PET-MAD-S 1.6 (machine-learned potential) gives VMoP2 (space group Pmm2, #25) (superlattice with 1/1 periodicity) an incompressibility of 182 GPa. GW (G₀W₀@PBE) predicts that Na2Ga2O2SSe (space group Pm, #6) (-1% (001) biaxial strain) has a calculated band-gap energy of 4.01 eV. GGA-PBEsol gives CsZn4P3 (space group P4/mmm, #123) (uniaxial strain ∥ [001]: +1.2%) a V/N of 20.8 Å^3/atom. When unstrained CsZn4P3 (P4/mmm) is measured, the volume is 21.56 Å³/atom (200 K, diffraction). OFR2 gives Hg2CuTi-type Ti2CoGa a magnetic moment of 0.50 Bohr magnetons per atom. HSE gives Mg2Zn2S3Se (space group P3m1) (+2% uniaxial strain along [11-20]) a calculated band-gap energy of 2.87 eV. HSE predicts that Mg2Cd2Zn2SeS5 (space group P1, #1) has a calculated band-gap energy of 2.96 eV. PET-OMAD-S (machine-learned potential) gives In4AuSb5 (space group Imm2, #44) a lowest zone-center optical phonon frequency (negative if imaginary) of 22.12 cm-1. GGA-PBEsol gives Fr2NbSeCl5 (space group I4mm) (+3% uniaxial strain along [001], other dimensions held) an energy relative to the unstrained structure of 1.235 meV/atom and a uniaxial stress (tension positive) of 0.405 GPa. evGW0@r2SCAN gives NaHS (space group I4/m, #87) (-1.2% (001) biaxial strain) a calculated lowest direct bandgap of 5.350 eV. GGA-PBEsol gives SnGe4 (space group Imma) a calculated band-gap energy of 0.00 eV. PET-OMAD-S (machine-learned potential) predicts that ScGa4AlAs6 (space group P3m1, #156) (remark: doubtful: the cell is unstable against strain in DFT) has an elastic tensor component C11 of 100.5 GPa, an elastic tensor component C12 of 46.42 GPa, an elastic tensor component C13 of 36.55 GPa, an elastic tensor component C33 of 126.5 GPa and an elastic tensor component C44 of -23.20 GPa. r²SCAN predicts that Ga3AlP3Sb (space group R3m, #160) has a V/N of 22.4 Å^3/atom. AM05 gives β-W-type Nb3In (at p = 6 GPa) a N(E) within ~0.2 eV of EF of 1.487 states/eV per atom. SG4 predicts that Zr5C (space group R-3m) has a ΔEf of -0.31 eV/atom. MACE-MPA-0+D3(BJ) (machine-learned potential) predicts that ICl (space group P21/c, #14) (remark: without LO-TO splitting) has an ω_max(Γ) of 324 cm-1. GGA-PBEsol predicts that In4NSbAs2 (space group Pm) has a N(E) within ~0.4 eV of EF of 0.143 states/eV per atom, a highest phonon frequency at q = 0 for the cell used in the calculation of 461.8 cm-1 and a mixing energy relative to In4NAs3 and In4NSb3 in the Pmm2 structure of 17.94 meV/atom. GGA-PBEsol gives GeSi5 (space group P3m1, #156) a calculated band-gap energy of 0.42 eV. mBJ predicts that Sr3Ga2O6 (space group I4/mmm, #139) has an average electron effective mass of 0.50 m_0. DFT-LDA gives AgIn (space group Cmcm) a N(E) within ~0.2 eV of EF of 0.324 states/eV per atom. HSE gives Rb2CsKAg4S4 (space group C2/m, #12) (+1% (100) biaxial strain) a calculated band-gap energy of 1.35 eV. r2SCAN+rVV10 gives Fr2KTl3Cl6 (space group Amm2) a V/N of 36.0 Å^3/atom. r²SCAN gives Ta2V3CN4 (space group P3m1, #156) an electrical resistivity at 300 K of 41.2 μΩ·cm. r²SCAN predicts that Sc3InAlN5 (space group Imm2) has a lowest zone-center optical phonon frequency (negative if imaginary) of -147.4 cm-1. r²SCAN gives K2InH5 (space group P4/mmm, #123) a harmonic average of the effective mass of holes over crystal directions of 0.765 m_0. GGA-PBEsol predicts that LuSc3S3O4 (space group Amm2) has a V/N of 14.2 Å^3/atom. r²SCAN predicts that MnFe3Ag2Al6 (space group I4mm, #107) (remark: doubtful) has a magnetic moment of 0.45 Bohr magnetons per atom. SOGGA11 predicts that TiIrAuCu (space group Pmmm, #47) has a V/N of 14.9 Å^3/atom. HSE gives Zr3Ti3Ge2P (space group P-62m, #189) a V/N of 17.3 Å^3/atom. HSE gives Sr2PtAuZn2Si4 (space group C222, #21) a calculated band-gap energy of 0.00 eV. WC predicts that Pt8Ni2ZnHg (space group I4/mmm, #139) has a N(E) within ~0.4 eV of EF of 1.004 states/eV per atom, a DOS spin polarization near EF of -19.61 % and a maximum atom-resolved spin moment of 0.814 μB. GGA-PBEsol gives V2Cu3Zn (space group P4/mmm) a lowest zone-center optical phonon frequency (negative if imaginary) of 101.3 cm-1, a basal-plane resistivity due to electron-phonon scattering at 300 K of 16.01 μΩ·cm, a phonon contribution to the c-axis resistivity at 300 K of 37.93 μΩ·cm, a λep of 0.592 and an electronic MFP λe (T = 300 K) of 4.314 nm. rVV10 predicts that SnPb2O4 (space group P1) (+3% biaxial strain in the (001) plane) has a V/N of 18.9 Å^3/atom.